DFT results

Zr2N in P42/mnm was studied in MACE-MPA-0 (machine-learned potential), where its c11 equals 159.7 GPa, its c12 equals 255.9 GPa, its c13 equals 104.5 GPa, its c33 equals 301.3 GPa and its c44 equals 93.12 GPa.

HfSnSr2O6 in Fm-3m was studied in r2SCAN (remark: doubtful: it includes the strain energy of another functional's geometry), where its ΔH_f equals -3.13 eV per atom.

Within PET-OMAD-S+D3(BJ) (machine-learned potential), W2Se3S in Cm (+0.8% biaxial strain in the (001) plane) is found to have a strain energy per atom of 1.996 meV atom⁻¹ and a mean in-plane normal stress in the tension-positive convention of 2.128 GPa.

ZrHfGe2O8 in P-4m2 was studied in LAK, where its m_h* (harmonic average over directions) equals 4.454 m₀.

Within PBEsol, MoWCSi in P3m1 is found to have an in-plane ρλ product of 19.09 10⁻¹⁶ Ω m² and a ρλ figure of merit for c-axis transport of 11.25 10⁻¹⁶ Ω m².

Sn2KCl5 in I4/mcm was studied in LDA, where its m_h* (harmonic average over directions) equals 1.125 m₀.

Within LDA, ScInP2 in P4/mmm is found to have a ΔH_f of -0.72 eV per atom.

zinc oxide in P63/mmc was studied in PBE+D3(BJ), where its energy difference ΔE with respect to the wurtzite phase equals 269.7 meV atom⁻¹.

Within GW (G₀W₀@PBE), hafnium titanate in I-4m2 is found to have a computed electronic band gap of 4.01 eV. In the lab, HfTiO4 (orthorhombic, Pbcn) shows an optical gap of 3.42 eV (film, as deposited, indirect allowed transition, XPS Hf:Ti 0.48:0.52, optical absorption).

HgCu2Cl4 in I-42m was studied in GFN1-xTB (tight binding) (remark: doubtful: it relaxed to a cell whose proportions differ from the given one's by over 8%), where its computed smallest valence-to-conduction band gap at the same k-point equals 1.758 eV.

CoTaZrSi2 in I-4m2 (-2% (001) biaxial strain) was studied in PET-OMat-S (machine-learned potential), where its strain energy per atom equals 12.51 meV atom⁻¹ and its mean in-plane normal stress in the tension-positive convention equals -6.729 GPa.

Within LDA, MoRe3Te8 in P-6m2 (remark: doubtful: it includes the strain energy of another functional's geometry) is found to have a ΔH_f of 0.09 eV per atom.

Within PBE, CdSnO3 in Cm is found to have an average volume per atom of 13.1 Å3/atom.

NbTa2CN2 in Imm2 (-1% (001) biaxial strain) was studied in PET-OMat-S (machine-learned potential), where its strain energy per atom equals 4.107 meV atom⁻¹ and its mean in-plane normal stress in the tension-positive convention equals -5.681 GPa.

Within PBE, PbSnO2S in I4mm is found to have an average volume per atom of 18.1 Å3/atom.

Within r²SCAN+D4, RbCaBr2I in Pmma is found to have an average volume per atom of 39.4 Å3/atom.

MnB2 in P6/mmm (+6.75% shear strain between [11-20] and [0001]) was studied in PBE (remark: not the ground state), where its mean nearest-neighbour distance equals 1.881 Å, its d_min(B–first shell) equals 1.723 Å and its longest B bond length in the first coordination shell equals 1.725 Å.

Within PBE, cubic lanthanum ferrite (pressurized to 2.5 GPa) (remark: doubtful: the k-mesh, or the interpolation on it, may be too coarse) is found to have an average volume per atom of 11.5 Å3/atom. When LaFeO3 (Pnma) at ambient pressure is measured, the volume is 12.14 Å³/atom (275 K, diffraction).

Tb5Ni2Sb in I4/mcm was studied in PBE, where its lattice parameter a equals 7.688 Å and its c-axis lattice parameter equals 13.31 Å.

germanium selenide in Fm-3m (keeping the SnSe lattice) was studied in MACE-MPA-0 (machine-learned potential), where its isotropic aggregate V_P equals 3.534 km/s, its transverse elastic wave velocity in the polycrystal equals 2.328 km/s and its Debye temperature from elastic wave velocities equals 251.0 K.

Within SevenNet-0 (machine-learned potential), Al2GaInO6 in Cm (-3% biaxial strain parallel to (010), zero out-of-plane strain) is found to have a lowest q = 0 optical phonon frequency ν_opt (minus sign if imaginary) of 92.42 1/cm.

Within SevenNet-0 (machine-learned potential), PdCoFe2B2 in Cm is found to have a bulk modulus B_0 of 223 GPa.

Within HSE06@PBE, boron nitride in P-6m2 is found to have a computed smallest valence-to-conduction band gap at the same k-point of 5.803 eV. In the lab, BN (hexagonal layered, P63/mmc) shows a smallest direct gap of 6.36 eV (film, 300 K, photocurrent excitation spectroscopy).

As in Im-3m was studied in LDA, where its average volume per atom equals 17.9 Å3/atom. When As (R-3m) is measured, the volume is 21.30 Å³/atom (4 K, diffraction).